| Crystal | Space group | System | Method | Remark | Result | experiment |
|---|---|---|---|---|---|---|
| CaRbSbI6 | No. 149 | (0001) biaxial strain, ε = +1.5% | HSE | - | theoretical Eg (direct) 3.239 eV; E(ε) − E(0) 1.291 meV atom⁻¹; mean in-plane normal stress in the tension-positive convention 0.283 GPa | - |
| HgCd5O6 | No. 12 | - | HSE | doubtful | theoretical Eg (direct) 0.325 eV | - |
| VAu3Se4 | No. 215 | - | HSE | - | theoretical Eg (direct) 1.564 eV | - |
| AlGaS2Se | No. 8 | +1.2% [010] uniaxial strain | HSE | - | theoretical Eg (direct) 3.103 eV | - |
| AlGaIn3P5 | No. 160 | - | PBE0+SOC | - | theoretical Eg (direct) 2.184 eV | - |
| Al4CdAs4S | No. 160 | - | MVS | - | theoretical Eg (direct) 2.701 eV | - |
| IrAuS2 | No. 166 | +1% [0001] uniaxial strain | mBJ | - | theoretical Eg (direct) 1.935 eV | - |
| Al2Sc3N5 | No. 166 | - | WC | - | theoretical Eg (direct) 1.463 eV | - |
| Ga2Al2PAs3 | Fmm2 | -1.5% biaxial strain in the (001) plane | B1WC | - | theoretical Eg (direct) 2.177 eV | - |
| stannite Cu2ZnSiTe4 | I-42m | +1.5% uniaxial strain along [110], other dimensions held | GGA-PBEsol | doubtful: the gap is so narrow that the bands may be crossed or inverted | theoretical Eg (direct) 0.165 eV | unstrained Cu2ZnSiTe4 (tetragonal, I-42m): band gap = 1.47 eV |
| cubic Ca2Ge | - | - | DFT-LDA | - | theoretical Eg (direct) 0.545 eV | - |
| Pd2Ti2GeSi | No. 160 | - | HSE | - | theoretical Eg (direct) 1.652 eV | - |
| HfMgO3 | No. 148 | lattice fixed to that of CdHfO3 | HSE | - | theoretical Eg (direct) 5.995 eV | - |
| rock-salt CdSe | - | - | HSE12 | doubtful | theoretical Eg (direct) 2.302 eV | CdSe (hexagonal, P63mc): band gap = 1.75 eV (293 K) |
| Al3GaInAs5 | No. 44 | - | HSE | - | theoretical Eg (direct) 1.864 eV | - |
| SnPbMg2Te4 | No. 25 | - | HSE | - | theoretical Eg (direct) 1.401 eV | - |
| AlBP2 | No. 160 | pressurized to 8 GPa | DFT-LDA | - | theoretical Eg (direct) 1.579 eV | - |
| TeSO6 | No. 148 | - | TASK | - | theoretical Eg (direct) 2.368 eV | - |
| GaBAs2 | No. 160 | (10-10)-plane biaxial strain: +1%, cell clamped out of plane | mBEEF | - | theoretical Eg (direct) 0.697 eV | - |
| orthorhombic GeSe | - | -1% [010] uniaxial strain | HSE | - | theoretical Eg (direct) 1.373 eV | unstrained GeSe (Pnma): smallest direct gap = 1.15 eV (single crystal, room-temperature absorption) |
| SnGe2Te6 | No. 15 | - | r²SCAN | - | theoretical Eg (direct) 0.948 eV | - |
| SnGaAlI6 | No. 146 | +0.5% [1-100] uniaxial strain | rVV10 | - | theoretical Eg (direct) 1.908 eV | - |
| Sr2SeH2 | No. 139 | applied [110]–[001] shear of +6.75% | DFT-LDA | - | theoretical Eg (direct) 2.200 eV | - |
| KCsSe | No. 166 | - | HSE | - | theoretical Eg (direct) 2.961 eV | - |